First-principles data

Hf4NbN5 (#166) by r2SCAN -> average volume per atom 11.6 Å^3/atom
MgCdZn2Te4 (#121) by r2SCAN+rVV10 -> average volume per atom 31.2 Å^3/atom
Sr5Bi3 (#193) by r2SCAN -> average volume per atom 38.6 Å^3/atom
PbBi2O6 (P42/mnm) by r2SCAN -> average volume per atom 14.9 Å^3/atom
Cd2In2Se5 (#160) by r2SCAN+rVV10 -> average volume per atom 27.7 Å^3/atom
Gd3InSi (Cmmm) by r2SCAN -> average volume per atom 27.0 Å^3/atom
Zr7Mo16SiO64 (#12) by rev-vdW-DF2 -> average volume per atom 16.0 Å^3/atom
Bi3Sb (#166) by r2SCAN+rVV10 -> average volume per atom 34.6 Å^3/atom
Ag4Si (#87) by r2SCAN -> average volume per atom 16.8 Å^3/atom
δ-Sb2Te by vdW-DF-cx -> average volume per atom 31.1 Å^3/atom
inverse perovskite LiSrH3 (Pm-3m) by r2SCAN -> average volume per atom 10.9 Å^3/atom
Y2CuSe (Cmcm) by r2SCAN -> average volume per atom 23.0 Å^3/atom
sodium chromate (#63) by r2SCAN -> average volume per atom 13.5 Å^3/atom [experiment: volume 13.84 Å³/atom (diffraction)]
Ca12MnV7O32 (#1) by r2SCAN -> average volume per atom 12.6 Å^3/atom
ZrRhSi (#62) by r2SCAN -> average volume per atom 16.0 Å^3/atom
FeCo6Al5 (#65) by r2SCAN -> average volume per atom 11.4 Å^3/atom
Tl2Cu2SnTe4 (Ibam) by HSE06 -> average volume per atom 30.9 Å^3/atom
La2Pd5Cu5 (Pmmm) by r2SCAN -> average volume per atom 16.9 Å^3/atom
MgCdO2 (R-3m) by HSE06 -> average volume per atom 11.2 Å^3/atom
NbCd8Zn7Si16P32 (#5) by r2SCAN -> average volume per atom 20.2 Å^3/atom
UFeAl2 (#63) by r2SCAN -> average volume per atom 17.0 Å^3/atom
Ba2SiSe4 (P21/m) by r2SCAN -> average volume per atom 30.9 Å^3/atom
tetragonal tungsten bronze Ba3Nb5O15 by r2SCAN+rVV10 -> average volume per atom 13.8 Å^3/atom
CuAg3In (#62) by r2SCAN -> average volume per atom 17.1 Å^3/atom